With DFT-r2SCAN, we obtain for tetragonal thorium manganese silicide ThMn2Si2(105) surface (I4/mmm, no. 139) a surface formation energy of 1.73 J m⁻².

Calculations on the (231) surface of Ir4Al (I4/m) with DFT-r2SCAN yield a surface formation energy of 2.50 J m⁻².

Calculations on cubic vanadium chromium carbide V3Cr3C(110) surface (Fd-3m, no. 227) (NM calculation) with DFT-r2SCAN yield a surface formation energy of 3.35 J m⁻².

Calculations on hexagonal La-Au compound LaAu3(10-10) surface (P6_3/mmc, no. 194) (slab: large) with RPBE yield a DFT (RPBE) adsorption energy for H* of 0.096 eV, a CO adsorption energy (RPBE) of -0.28 eV and a ΔE_H* − ΔE_CO* from RPBE of 0.38 eV.

With DFT-r2SCAN, we obtain for CsHgBrCl2 (P4/mmm) a total magnetic moment per atom of 0.00 μB per atom.

With DFT-r2SCAN, we obtain for orthorhombic Ti-Ni-Cu compound TiNi2Cu(100) surface (Pmmn, no. 59) (NM calculation) a workfunction of 4.65 eV.

Calculations on trigonal Rb2Sb2Se6Sn (P-3, no. 147) with DFT-r2SCAN yield a calculated E_gap of 0.90 eV.

With DFT-r2SCAN, we obtain for orthorhombic Y-Cu-Al compound Y3Cu9Al2(011) surface (Immm, no. 71) a surface formation energy of 1.35 J m⁻².

With DFT-r2SCAN, we obtain for rhombohedral bismuth scandium molybdenum oxide Bi16Sc15MoO48 (R3, no. 146) an E_f of -2.47 eV/atom.

With r2SCAN+rVV10, we obtain for triclinic La2O9W2 a total magnetic moment per atom of 0.00 μB per atom.

With DFT-r2SCAN, we obtain for orthorhombic Mg-Cu compound Mg2Cu (Fddd, no. 70) a V/N of 17.6 Å³ per atom. Experimentally, it has a volume of 18.22 Å³/atom (diffraction).

With DFT-HSE06, we obtain for monoclinic magnesium mercury ruthenium selenide Mg3Hg12RuSe16 (Cm, no. 8) a calculated E_gap of 0.00 eV.

With r2SCAN+rVV10, we obtain for orthorhombic yttrium thorium arsenide Y3ThAs4(201) surface (Cmmm, no. 65) a surface formation energy of 0.92 J m⁻².

Calculations on the (100) surface of Bi2WO4(TeO3)2 (C2/c) with r2SCAN+rVV10 yield a semi-local DFT electron affinity (EA) of 2.72 eV and a semi-local DFT ionization potential (IP) of 5.89 eV.

With r2SCAN+U, we obtain for tetragonal CeNiO6Te (P4_2nm, no. 102) an E_f of -2.01 eV/atom.

With DFT-HSE06, we obtain for ZnInGaO4 (R3m) a calculated E_gap of 2.99 eV. Experimentally, ZnInGaO4 (phase not stated) has a band gap of 3.4 eV.